First-principles data

G0W0@r²SCAN run on Zn2Mo3O8 in P63mc, on the r2SCAN+U structure finished: theoretical bandgap = 2.87 eV [expt.: band gap 1.9 eV]
HSE06 run on ferroelectric LiTaO3, at the r2SCAN geometry finished: theoretical bandgap = 5.39 eV [expt.: band gap 4.7 eV]
G0W0@r²SCAN run on B2 TlBr, geometry: r2SCAN-rVV10 finished: theoretical bandgap = 3.28 eV [expt.: band gap 2.68 eV]
RPBE run on cubic double perovskite Ba2YTaO6 finished: theoretical bandgap = 3.46 eV [expt.: band gap 4.6 eV (powder, diffuse reflectance)]